DFT results

Within LDA, Ge5Si2C (P3m1) (-3% uniaxial strain parallel to [11-20]) is found to have a calculated band gap E_g of 0.00 eV.
AgCdN (P6_3/mmc) (in the AgZnN lattice) was studied in PBE+D3(BJ), where its calculated band gap E_g equals 0.00 eV.
Within PBEsol, a 2D sheet of WSeTe (uniaxial ε = +0.75% along the shortest lattice translation) is found to have a calculated band gap E_g of 1.45 eV.
NaAuBr2 (R-3m) (at 0.5 GPa) was studied in WC, where its calculated band gap E_g equals 0.86 eV.
strontium germanate (SrGeO3) (R32) was studied in r2SCAN, where its calculated band gap E_g equals 2.09 eV. In the lab, SrGeO3 (cubic perovskite, Pm-3m) shows a band gap of 2.7 eV.
gallium nitride (GaN) was studied in SCAN, where its calculated band gap E_g equals 2.23 eV. Experiment gives GaN (P63mc) a band gap of 3.34 eV.
NaLiBi2O6 (R3) (in the NaLiNb2O6 lattice) was studied in mBJ, where its calculated band gap E_g equals 1.73 eV.
In2TeSe (R3m) was studied in r²SCAN+D3(BJ), where its calculated band gap E_g equals 0.53 eV.
Within LDA, In2Al3As4Sb (R3m) is found to have a calculated band gap E_g of 0.26 eV.
LaYLu2O6 (Pm) was studied in HSE06@PBE, where its calculated band gap E_g equals 5.31 eV.
HfAgGa2 (P4/mmm) (-1.5% (001) biaxial strain) was studied in revTPSS, where its calculated band gap E_g equals 0.00 eV.
HgGeSbBi (R3m) was studied in LDA, where its calculated band gap E_g equals 0.00 eV.
In2GeSiO7 (Cm) ((001)-plane biaxial strain: +3%, cell clamped out of plane) was studied in GW (G0W0 from PBE), where its calculated band gap E_g equals 3.66 eV.
Within MS2, Ga3Al2InN3P3 (P31m) is found to have a calculated band gap E_g of 0.00 eV.
TiTaNb2N4 (P3m1) (-3% biaxial strain in the (0001) plane) was studied in r2SCAN, where its calculated band gap E_g equals 0.00 eV.
Within HSE06, Cs2PbO3 (Cmcm) is found to have a calculated band gap E_g of 2.90 eV.
Sn3S5Se (P3m1) (-0.75% (0001) biaxial strain) was studied in PBE+D3(BJ), where its calculated band gap E_g equals 0.70 eV.
Within PBEsol, YSn2 (Cmce) is found to have a calculated band gap E_g of 0.00 eV.
Within HSE06+D4, silica (SiO2) (P3_121) (+2.4% (0001) biaxial strain) is found to have a calculated band gap E_g of 7.69 eV. In experiments on unstrained SiO2 (quartz, P3121), the band gap is 9.0 eV (approximate).
indium nitride (InN) (external pressure of 3 GPa) was studied in HSE06, where its calculated band gap E_g equals 0.82 eV. Experimentally, InN (P63mc) at ambient pressure has a band gap of 0.7 eV (approximate).
SiC3 (Pmm2) (at 4 GPa) was studied in r2SCAN, where its calculated band gap E_g equals 0.00 eV.
Within PBE+D3(BJ), WMoO4 (P-6m2) (-1% biaxial strain in the (0001) plane) is found to have a calculated band gap E_g of 0.65 eV.
Within WC, HfNb5CN5 (P3m1) (external pressure of 8 GPa) is found to have a calculated band gap E_g of 0.00 eV.
A 2D sheet of germanium selenide (GeSe) (uniaxial ε = +0.8% along the shortest lattice translation) was studied in HSE06@PBE, where its calculated band gap E_g equals 1.24 eV.